Cs2 F6 Si1 in Fm-3m, no. 225, +2% uniaxial strain along [111] by HSE06 => calculated band-gap energy 9.38 eV
Ge1 O2 Zn1 in Cmc2_1, no. 36 by PBEsol => calculated band-gap energy 1.16 eV
Al7 As4 Sb3 in R3m, no. 160, +1% biaxial strain in the (0001) plane by HSE06 => calculated band-gap energy 1.20 eV; vs measured: Al7 As4 Sb3 (alloy, F-43m): band gap = 1.64 eV (film, photocurrent spectrum)
C2 Cr3 Mn3 Zn2 in P-4m2, no. 115 by PBEsol (remark: doubtful) => calculated band-gap energy 0.00 eV
Al1 Se1 in C2/m, no. 12 by rev-vdW-DF2 => calculated band-gap energy 1.26 eV
Cd1 Se4 Zn3 in P3m1, no. 156 by GW (G₀W₀@PBEsol) => calculated band-gap energy 1.72 eV; vs measured: Cd1 Se4 Zn3 (alloy, F-43m): band gap = 2.46 eV (film, 15 K, photoluminescence)
Cr1 N6 Nb3 Ti2 in Cm, no. 8 by HSE06 => calculated band-gap energy 0.00 eV
Ga3 Lu1 O6 in R3, no. 146 by PBE (remark: doubtful) => calculated band-gap energy 2.67 eV
B1 ScN, on the lattice of HfN by LDA => calculated band-gap energy 0.00 eV; vs measured: unstrained ScN (Fm-3m): band gap = 0.9 eV
Ga1 N2 Sc1 in P3m1, no. 156 by GLLB-SC => calculated band-gap energy 3.83 eV
Pb2 Rh3 Te2 in R-3m, no. 166 by r2SCAN => calculated band-gap energy 0.00 eV
HfSn2S3Se3 in Cm by r2SCAN+rVV10 => calculated band-gap energy 0.68 eV
Ba1 Mg1 Se1 Te1 in R3m, no. 160 by HSE06 => calculated band-gap energy 2.48 eV
Cd4 Se1 Te3 in Pm, no. 6 by AM05 => calculated band-gap energy 0.61 eV
In1 N2 Sc1 in P3m1, no. 156 by HSEsol => calculated band-gap energy 2.45 eV
K2TaSbO6 in P4/mmm by HSE06@PBE => calculated band-gap energy 2.41 eV
cubic SrZrO3 in Pm-3m, at 5 GPa, started as Pm-3m by GW (G₀W₀@LDA) => calculated band-gap energy 5.27 eV
Ba1 Hf2 O6 Sr1 in P4/mmm, no. 123, -1% uniaxial strain along [110] by PBE (remark: doubtful: the cells may differ in a second way, such as a distortion that only some of them made, so their differences needn't come from the stated change) => calculated band-gap energy 3.71 eV
α-cristobalite SiO2, -1.5% uniaxial strain along [001], other dimensions held by GLLB-SC => calculated band-gap energy 9.72 eV; vs measured: unstrained SiO2 (P3221): optical gap = 9.65 eV (low-loss EELS onset)
Nb1 O6 Pb2 Sc1 in Amm2, no. 38, -0.5% biaxial strain in the (001) plane by HSEsol => calculated band-gap energy 3.79 eV; vs measured: unstrained Nb1 O6 Pb2 Sc1 (alloy, Pm-3m): band gap = 3.2 eV (optical absorption edge)
S3 Sb2 in R-3m, no. 166, -1% biaxial strain in the (0001) plane by r2SCAN+D3(BJ) => calculated band-gap energy 0.41 eV; vs measured: unstrained S3 Sb2 (orthorhombic): band gap = 1.7 eV (0 K, approximate)
Ba2HfZrP4 in P4mm by r2SCAN => calculated band-gap energy 0.00 eV
Hf1 O8 Si2 Zr1 in P2, no. 3, on the lattice of HfTiSi2O8 by r2SCAN => calculated band-gap energy 4.27 eV
Fe1 Mn1 Ni9 Pd1 in Amm2, no. 38 by LDA => calculated band-gap energy 0.00 eV